Within LDA, Zn4SSe2Te (Cm) is found to have a hole mass (harmonic mean over directions) of 0.246 m_e.

Within PET-OMat-S+D3(BJ) (machine-learned potential), GaAlAsSb (R3m) is found to have a formation energy of -0.2 eV/atom.

h-ScN (P63/mmc) (started as P63/mmc) was studied in PBE, where its bulk modulus equals 161 GPa. In experiments on ScN (Fm-3m), the bulk modulus is 221 GPa (powder, synchrotron XRD in a diamond anvil cell to 53.9 GPa).

Within PBEsol, wolframite NiWO4 (-1.2% uniaxial strain parallel to [001]) is found to have a volume of 10 Å³/atom. In experiments on unstrained NiWO4 (P2/c), the volume is 10.65 Å³/atom (diffraction).

Pb2ZrSnO6 (R3m) (-0.75% uniaxial strain along [0001]) was studied in PBE, where its mean transverse strain equals 0.171 %.

Al2PAs (P3m1) was studied in r2SCAN, where its density equals 3.060 g/cm³, its mean distance to the nearest neighbour equals 2.398 Å, its lattice constant a equals 3.943 Å, its lattice constant c equals 19.32 Å and its mean distance from the Al site to its 4 nearest neighbours equals 2.415 Å.

SnGe4Te5 (Cm) was studied in PBEsol, where its computed band gap equals 0.3 eV.

Within r2SCAN+D3(BJ), a 2D form of SbInSeTe2 is found to have a computed band gap of 0.7 eV.

WNi (P4/mmm) was studied in PET-OMat-S (machine-learned potential), where its shear modulus (Hill average) equals 89.34 GPa, its Young's modulus (Hill average) equals 238.6 GPa, its Poisson's ratio (Hill average) equals 0.336, its longitudinal speed of sound in a polycrystal equals 4.894 km/s, its transverse speed of sound in a polycrystal equals 2.435 km/s and its elastic Debye temperature equals 342.8 K.

Within r2SCAN, La4Al3FeO12 (Im-3m) is found to have a largest spin moment on one atom of 0.891 μB.

Pd3Bi2Se2 (R-3m) was studied in PBEsol, where its volume equals 21 Å³/atom.

Within r2SCAN+rVV10, MoVP2Cl2 (P-6m2) is found to have a volume of 17 Å³/atom.

Ba2La2CuO6 (I4/mmm) was studied in PET-OMat-S (machine-learned potential), where its lowest optical phonon at the zone centre (negative if imaginary) equals -45.51 cm⁻¹.

wurtzite MgS was studied in MACE-MPA-0 (machine-learned potential), where its shear modulus (Hill average) equals 19.25 GPa, its Young's modulus (Hill average) equals 51.69 GPa, its elastic constant C11 equals 81.80 GPa, its elastic constant C12 equals 46.29 GPa, its elastic constant C13 equals 40.11 GPa and its elastic constant C33 equals 76.49 GPa.

Within PBE, NdRh3Ni3As4 (P-6m2) is found to have a lattice constant a of 7.068 Å and a lattice constant c of 3.844 Å.

Within SevenNet-l3i5 (machine-learned potential), Ba3Si6N4O9 (P3) (+1.5% biaxial strain parallel to (0001)) is found to have an energy relative to the unstrained cell of 3.961 meV/atom and a mean in-plane stress, positive in tension of 2.945 GPa.

Sr2PbSnO6 (Fm-3m) was studied in PBEsol, where its formation energy equals -2.0 eV/atom.

BiMn3O6 (P63mc) was studied in PBE+U, where its net magnetic moment equals 1.2 μB/atom.

NbS2 (I41/amd) was studied in PBEsol, where its density equals 4.711 g/cm³, its mean distance to the nearest neighbour equals 2.410 Å, its lattice constant a equals 4.815 Å, its lattice constant c equals 9.550 Å and its mean distance from the S site to its 3 nearest neighbours equals 2.439 Å. As measured, NbS2 (rhombohedral, R3m) has a density of 4.4 g/cm³ (298 K).

Pb2SeTe (P3m1) was studied in MACE-MPA-0 (machine-learned potential), where its volume equals 41 Å³/atom.

Within PBEsol, Cs6AuCuO2 (P-6m2) (-1% biaxial strain parallel to (0001)) (remark: doubtful) is found to have a mean in-plane stress, positive in tension of -0.252 GPa.

Within HSE06@PBE, a 2D form of SnO (ε = +3% along the shortest lattice translation, zero transverse strain) is found to have an ionization energy of 6.1 eV.

Within GW (G0W0 from PBE), zinc-blende CdSe (F-43m) is found to have a computed smallest direct gap of 1.115 eV. As measured, it has a band gap of 1.7 eV (sphalerite, 300 K, direct).

Within PBE, GeSi3 (P-4m2) (-3% biaxial strain parallel to (001)) is found to have an energy relative to the unstrained cell of 19.89 meV/atom and a mean in-plane stress, positive in tension of -5.196 GPa.